* HfSnO4 (No. 113), germanium-on-hafnium substitution (Ge_Hf), 1 of 4 replaced: DFT (PBEsol) (remark: doubtful) energy of substitution 5.56 eV
* Ni2GeSi(001) slab (No. 11), t_film = 17.3 Å: DFT (PBE) avg. NN distance rNN 2.313 Å, film thickness t from the outermost nuclear positions 16.22 Å, minimum interatomic distance 2.270 Å
* α-quartz silicon(IV) oxide (No. 152): SevenNet-0 (machine-learned potential) cell volume per atom 13.4 Å³ per atom; vs experiment: volume 12.55 Å³/atom (diffraction)
* FeVSi2 (P21), (100) surface, 9.1 Å film: DFT (PBE) (remark: doubtful) density of states N(E) averaged over approximately EF ± 0.2 eV 1.020 states/eV per atom
* magnesium telluride (MgTe) (No. 181), neutral vacancy on the magnesium sublattice (V_Mg), Mg-rich limit, 24-atom supercell: r²SCAN+D3(BJ) (remark: doubtful: it includes the strain energy of another functional's geometry) E_f 3.89 eV
* zirconium(IV) telluride (ZrTe2) (No. 164), 2D sheet, 1L: PBE+D3(BJ) workfunction 4.85 eV
* CoNiSi4 (No. 129), gallium-on-silicon substitution (Ga_Si) (next to 2 Co, 2 Ni and 6 Si), 1 of 32 replaced: DFT (PBEsol) unit-cell edge length a 3.778 Å, lattice parameter c 10.69 Å, ⟨dNN⟩ (dopant site, 10-fold coordination) 2.555 Å, volume change per atom 0.465 %
* Sn2ZnO3 (No. 11), gallium-on-zinc substitution (Ga_Zn), 1 of 4 replaced: DFT-LDA total magnetic moment per cell 1 Bohr magnetons, max. atomic spin moment ms 0.440 Bohr magnetons
* V2HfTa2C5(010) slab (No. 71), t_film = 6.6 Å: DFT (PBE) workfunction 3.33 eV
* rutile GeO2 (P42/mnm), (101) surface, 9.7 Å film: DFT (PBEsol) electron affinity 5.91 eV
* Mg3Sn (No. 194): MACE-MPA-0 (machine-learned potential) Hill shear modulus 13.46 GPa, Young's modulus E in the Hill approximation 36.49 GPa, elastic tensor component C11 62.15 GPa, elastic tensor component C12 33.68 GPa, elastic tensor component C13 31.22 GPa, elastic tensor component C33 62.93 GPa
* Cd3ZnSe2Te2(010) slab (No. 8), t_film = 11.1 Å: DFT (PBE) surface energy 0.20 J m-2
* MgZnO2 (No. 166), neutral hydrogen in an interstitial position (H_i), 28-atom supercell: DFT (PBE) theoretical widest DOS gap near the Fermi level EF 2.474 eV, theoretical highest occupied to lowest unoccupied eigenvalue gap 0.000 eV; vs experiment: Mg0.5Zn0.5O (alloy): band gap 4.5 eV (film)
* w-BN (P63mc), neutral B vacancy, 36-atom cell: DFT (PBEsol) avg. 1NN radial relaxation around the defect (+ outward, − inward) 0.147 Å, maximum change in position of a host atom 0.148 Å
* cuprite-type Ag2O (Pn-3m), (111) surface, 10.7 Å film: DFT-LDA surface energy 0.74 J m-2
* GaAl7N6P2 (No. 1), neutral vacancy on the nitrogen sublattice (V_N) (site 5 of 6), 32-atom host supercell, chemical potentials taken from the elemental phases: PET-OMat-S (machine-learned potential) E_f 3.48 eV
* 1T-tantalum disulphide (No. 164), 2D sheet, 1L: PBE+D3(BJ) avg. NN distance rNN 2.471 Å, separation of the outermost nuclei along the surface normal 3.087 Å, unit-cell edge length a 3.342 Å
* Nb2WMoS8 (No. 25), bismuth-on-niobium substitution (Bi_Nb) (site 1 of 2), doped with 25% bismuth: r²SCAN+D3(BJ) density of states N(E) averaged over approximately EF ± 0.4 eV 0.366 states/eV per atom
* ScGaN2 (No. 156), neutral vacancy on the scandium sublattice (V_Sc), 36-atom host supercell, chemical potentials taken from the elemental phases: DFT (PBE) (remark: doubtful: it includes the strain energy of another functional's geometry) E_f 9.76 eV
* InGa3As3Sb(010) slab (No. 8), t_film = 10.4 Å: DFT (PBEsol) electron affinity 4.22 eV
* CrFeB4 (No. 187), neutral chromium on the iron site (Cr_Fe), 24-atom supercell: DFT (PBEsol) density of states N(E) averaged over approximately EF ± 0.4 eV 0.454 states/eV per atom
* hafnium(IV) oxide (HfO2) (No. 29), (100)-oriented surface, t_film = 10.4 Å: DFT (PBEsol) ionisation energy 7.18 eV
* MgZnHf2O6 (No. 146): SevenNet-l3i5 (machine-learned potential) cell volume per atom 11.8 Å³ per atom
* TiWRh2 (No. 123): DFT (PBE) formation energy from the elements -0.40 eV atom⁻¹